First-principles data

With HSE06, we obtain for ZnAlSbTe [Pmn2₁] (temperature: 300) a κL,c (300 K, BTE, HSE06) of 13.78 W m-1 K-1.
With r2SCAN, we obtain for Bi2MgSnO6 [P21/c] an atomic volume of 13 A^3/atom.
When B4C (R-3m) is measured, the formation enthalpy is -71 kJ/mol (298 K). Calculations on B₄C (boron carbide) [Cm] with HSE06 yield an enthalpy of formation of -0.1 eV per atom.
With r2SCAN, we obtain for Cu₂MnS₃ [Fdd2] a ρ of 4.23 g cm⁻³, an energy relative to the most stable decomposition products of 16 meV atom⁻¹, a cohesion energy of 3.87 eV per atom and a density of states at the Fermi level of 0.46 per eV per atom.
With r2SCAN+rVV10, we obtain for Ca₄Al₆O₁₂S [I-43m] a magnetization M of 0.0 μ_B/atom.
Calculations on V₂IrC [P6₃/mmc] with the bands' velocities (r2SCAN, with PBEsol's spin-orbit correction) yield an unscreened plasma frequency ωp from the r²SCAN functional of 4.50 eV.
With r2SCAN+rVV10, we obtain for Sc₃SiSe₂ [P-3m1] a ρ of 4.35 g cm⁻³, an energy relative to the most stable decomposition products of 49 meV atom⁻¹, a cohesion energy of 5.33 eV per atom and a density of states at the Fermi level of 0.34 per eV per atom.
With r2SCAN, we obtain for ilmenite-type ZnTiO3 [R-3] a magnetization M of 0.0 μ_B/atom.
Calculations on TiV₆Mo₃ [P2₁/m] with Meep, on r2SCAN yield an image contrast of the mask's dense lines of 91.6 % and a mask's best-focus shift between two pitches of 15.7 nm.
As measured, BiFeO3 (R3c) has a size of the birefringence of 0.34 (at 550 nm, optically negative, 297 K, retardation measured on an oblique cut). As measured, BiFeO3 (R3c) has a refractive index of 2.91 (at 1550 nm, 298 K, polycrystalline film, graded-index model, spectroscopic ellipsometry). Calculations on rhombohedral BiFeO3 [R3c] with HSE06, of the electrons alone, at long wavelengths yield a real part of the refractive index of 2.478 and a birefringence δ of 0.128.
Calculations on CuMg₂AlSe₄ [I-4] (carriers: holes) with PBEsol, with HSE06's band energies yield a percentage of hole resistivity due to acoustic phonon scattering (rounded to the nearest 5%) of 10 % and a HSE06 valence-band density-of-states mass of 1.42 m0.
With B3LYP, we obtain for Cu₂SiSe₂S [Cmc2₁] an ε_inf of 7.20, a wavenumber of the lowest optical phonon at the Γ point of 55 cm^-1 and a highest Γ-point phonon frequency including LO–TO splitting of 462 cm^-1.